Q: What does DFT-PBEsol give for rhombohedral VMo2CrO6 [R3] (under 6 GPa)?
A: The volume is 9.4 Å³/atom.

Q: What does DFT-HSE06 give for La3Y3Au4Zn2 [I4/mmm]?
A: The volume is 25.2 Å³/atom.

Task: estimate the PET-OMat-S+D3(BJ) (machine-learned potential) result for orthorhombic BFCl2 [Cmcm].
Answer: volume 23.0 Å³/atom

Task: estimate the vdW-DF3-opt1 result for Hf3S3SeTe2 [P31m].
Answer: volume 24.9 Å³/atom

Q: What does DFT (LDA) give for rhombohedral Pb3Sn2S2Se3 [R3m]?
A: The volume is 25.4 Å³/atom.

Q: What does PET-OMAD-S (machine-learned potential) give for orthorhombic Ba3SnS4 [Pmm2] (under 6 GPa)?
A: The volume is 25.9 Å³/atom.

Q: What does optB88-vdW give for Sr2ZnGa3 [Pmm2]?
A: The volume is 25.8 Å³/atom.

Task: estimate the r2SCAN+rVV10 result for orthorhombic HfZrCoNi [Amm2] (+2% (001) biaxial strain).
Answer: volume 16.0 Å³/atom

Task: estimate the PET-OMAD-S (machine-learned potential) result for rhombohedral InGa3Al3Sb7 [R3m].
Answer: volume 29.6 Å³/atom

Q: What does OFR2 give for tetragonal Zr3Au [P4/mmm]?
A: The volume is 21.1 Å³/atom.
In the lab, Zr3Au (Pm-3n) shows a volume of 20.64 Å³/atom (diffraction).

Q: What does SevenNet-0 (machine-learned potential) give for trigonal Li2GeF6 [P-31m]?
A: The volume is 10.2 Å³/atom.
Experiment gives Li2GeF6 (P321) a volume of 10.48 Å³/atom (diffraction).

Q: What does optB88-vdW give for hexagonal SrPdAg [P-6m2]?
A: The volume is 25.2 Å³/atom.